Computed values

| crystal | space group | case | experiment | functional | remark | result |
|---|---|---|---|---|---|---|
| TaRh8 | I4/mmm | - | - | DFT-PBEsol | - | density of states within about 0.2 eV of the Fermi level 1.132 states/eV per atom |
| CoCrP2(0 0 1) slab | P2_1/m | 17.3 Å film | - | DFT (LDA) | - | density of states within about 0.2 eV of the Fermi level 0.781 states/eV per atom |
| Cu2ZnSnO4 | Pmm2 | - | - | r2SCAN+D3(BJ) | - | lattice constant a 5.426 Å; lattice constant b 10.90 Å; lattice constant c 4.077 Å |
| PtAgBi6 | R-3 | - | - | PET-MAD-S 1.6 (machine-learned potential) | doubtful: it relaxed to a cell whose proportions differ from the given one's by over 8% | bulk modulus 50 GPa |
| Sr5Ag2In | Fmmm | neutral Sr vacancy (VSr) (4-fold site), 32-atom cell | - | MS-PBEl | - | density of states within about 0.4 eV of the Fermi level 0.734 states/eV per atom |
| ordered Cd0.8Zn0.2Te | Cm | - | - | DFT-HSE06 | - | shortest distance between two atoms 2.670 Å |
| FeBi2HfO6 | P21/c | (010) surface, 6.0 Å film | - | DFT-r2SCAN | - | ionization potential 4.07 eV |
| Mn3Fe5 | R-3m | - | - | DFT-PBEsol | not the ground state; doubtful | lattice constant a 2.421 Å; lattice constant c 47.51 Å; density 9.170 g/cm³; mean distance to the nearest neighbour 2.414 Å; shortest distance between two atoms 2.408 Å |
| PdTeI | P4_2/mmc | - | - | r2SCAN+SOC | - | density of states within about 0.4 eV of the Fermi level 0.457 states/eV per atom |
| BiF3(0001) slab | P-3c1 | 7.2 Å film | - | DFT-HSE06 | - | surface energy 0.29 J/m² |
| InAuZrTe3(0 1 0) slab | Cmcm | 14.9 Å film | - | DFT-r2SCAN | - | mean distance to the nearest neighbour 2.869 Å; distance between the film's outermost nuclei 14.08 Å; shortest distance between two atoms 2.707 Å |
| RbC2O2 | P-1 | N dopant on a C site (NC), 1 in 12 | - | PET-OMat-S+D3(BJ) (machine-learned potential) | doubtful: it relaxed to a cell whose proportions differ from the given one's by over 8% | substitution energy 1.16 eV |
| Sc2Se3 | C2/c | neutral Se self-interstitial (Se_i), 30-atom cell, Se-rich | - | DFT-HSE06 | doubtful: it includes the strain energy of another functional's geometry | defect formation energy 1.39 eV |
| VOF(0 0 1) slab | P4_12_12 | 9.1 Å film | - | PBEsol+DMFT | - | computed band gap 1.39 eV |
| BaMg2AuZn(1 0 0) slab | I4mm | 6.7 Å film | - | DFT-HSE06 | doubtful | density of states within about 0.2 eV of the Fermi level 0.623 states/eV per atom |
| Fe4Co3(0001) slab | R-3m | 11.3 Å film | - | MEAM (force field) | - | surface energy 2.60 J/m² |
| ordered Mg0.125Zn0.875S0.125Se0.875 | Cm | neutral Se vacancy (VSe) (site 5 of 5), 32-atom cell, from the pure elements | - | DFT-r2SCAN | - | defect formation energy 3.91 eV |
| BaRhO6I | P312 | neutral H at an interstitial site (H_i), 27-atom cell, from the pure elements | - | DFT-r2SCAN | - | defect formation energy 0.29 eV |
| U2SbAsSe2 | P2_1/m | - | - | DFT-r2SCAN | - | net moment 0.91 μB per atom |
| Ni2CuAgIn2 | Amm2 | - | - | MACE-MPA-0 (machine-learned potential) | - | volume 18.0 Å³ per atom |
| GeO2 | Ibam | - | GeO2 (P42/mnm): volume 9.20 Å³/atom (diffraction) | rigid-ion Morse (force field) | - | volume 14.9 Å³ per atom |
| InBiSe2(11-20) slab | R3m | 8.4 Å film | - | DFT-HSE06 | - | computed smallest direct gap 1.879 eV |
| Ag5F4Br | I4/m | - | - | DFT-PBEsol | - | density of states within about 0.2 eV of the Fermi level 0.201 states/eV per atom; elastic constant C11 91.50 GPa; elastic constant C12 82.76 GPa; elastic constant C13 38.23 GPa; elastic constant C33 83.79 GPa; elastic constant C44 -12.61 GPa |
| HfSn2SiO8(0 0 1) slab | Immm | 10.0 Å film | - | HSE03 | - | electron affinity 4.82 eV |
| ZrSSe | Pmn2_1 | atomically thin sheet, 5 layers | - | rVV10 | doubtful | ionization potential 5.83 eV |
| Hf2Zr4FeSn2 | Amm2 | - | - | PET-OMat-S (machine-learned potential) | - | transverse speed of sound in a polycrystal 2.530 km/s; elastic Debye temperature 303.0 K |
| Mg8S6TeSe | I-42m | - | - | HLE16 | - | hole mass (harmonic mean over directions) 1.115 m_e; median energy of the optical transitions 7.791 eV |
| TiTa3W2N6 | P3m1 | P dopant on a N site (PN) (site 4 of 6), 16.7% P | - | LDA (VWN) | - | density of states within about 0.4 eV of the Fermi level 0.391 states/eV per atom; net spin moment of the cell 0.000 μB; largest spin moment on one atom 0.000 μB |
| Sc5CO5 | C2/m | neutral Sc self-interstitial (Sc_i), 33-atom cell | - | DFT-PBEsol | - | density of states within about 0.4 eV of the Fermi level 0.234 states/eV per atom |
| Sc2Co3CuAu3 | Cm | - | - | DFT-r2SCAN | - | density 11.14 g/cm³; mean distance to the nearest neighbour 2.593 Å; lattice constant a 8.532 Å; lattice constant b 4.841 Å; lattice constant c 7.812 Å; β of the conventional cell 121.7 ° |
| FePd2O6 | - | Pt substituting for Pd in a sheet, 1 in 8 | - | DFT-r2SCAN | doubtful: the cells may be in different spin or electronic states, so their differences needn't come from the stated change | work function 7.10 eV |
| Ti5NbAl6(0 0 1) slab | Immm | 17.8 Å film | - | HSEsol | - | computed band gap 0.00 eV |